DFT results

[r²SCAN with independent particles and HSE06's gap, where absorption reaches 1 per μm] CsYCdSe3 (Cmcm): E(α = 1 μm⁻¹) = 3.20 eV
[DFT (r2SCAN)] thortveitite-type scandium pyrogermanate: slope of wavenumber versus pressure for the highest mode at the Brillouin zone centre = 5.44 cm⁻¹ per GPa, −∂ln ω/∂ln V of the highest-frequency phonon at Γ = 0.80, dω/dP of the highest-frequency Raman mode = 5.63 cm⁻¹ per GPa, minimum Grüneisen parameter of zone-center modes above 50 cm⁻¹ = -1.74, bulk modulus K under hydrostatic loading = 152 GPa, maximum phonon frequency ω_max at the Gamma point (no NAC) = 1032 cm-1
[HSE06, of the electrons alone, at long wavelengths] KCN (R3m): optical birefringence = 0.109, RI = 1.475 [experiment: KCN (Fm-3m): refractive index 1.41 (single crystal, at 589 nm, 298 K)]
[HSE06+D3] K1 Na1 Te1 (Pnma): volume = 31.0 Å^3/atom [experiment: volume 33.78 Å³/atom (diffraction)]
[DFT (PBEsol)] SrBe2Ge2 (I4/mmm): calculated density = 4.99 g/cm3, N(E_F) = 0.18 per eV per atom
[G0W0 from r²SCAN, before the exciton] B2 K2 O6 Ti1 (R-3m): calculated fundamental gap from G0W0 without electron–hole interaction = 4.42 eV
[an optimally tuned hybrid (PBE-based)] Cl1 F2 Ge1 Na1 (P21/m): tuned short-range Fock exchange fraction α = 41.6 %, spread of the Wannier function used for tuning = 1.38 Å²
[hybrid DFT (HSE06)] As1 Be1 K1 (P4/nmm): formation enthalpy = -0.41 eV/atom
[r²SCAN+U] KFeF3 (Ibam): formation enthalpy = -2.79 eV/atom
[hybrid DFT (HSE06)] La4Ti3O12 (R-3): calculated bandgap = 4.57 eV [experiment: band gap 3.9 eV (powder, diffuse reflectance)]
[hybrid DFT (HSE06)] H6 Hf1 Na1 Re1 (F-43m): calculated E_g^dir = 3.50 eV
[r²SCAN+rVV10, averaged at 300 K] Rb1 Sc5 Te8 (C2/m): average hole effective mass = 0.33 m₀
[DFT (r2SCAN)] Ga2 O7 Y2 Zn1 (P63mc): net spin moment = 0.00 μB/atom
[DFT (r2SCAN)] Zr3AsSe3 (P3m1): formation enthalpy = -1.43 eV/atom
[hybrid DFT (HSE06)] cesium magnesium bromide (CsMgBr3) (Pm-3m): calculated E_g^dir = 4.12 eV
[DFT (r2SCAN)] In2 La1 Pd1 (Cmcm): volume = 23.9 Å^3/atom [experiment: volume 23.24 Å³/atom (diffraction)]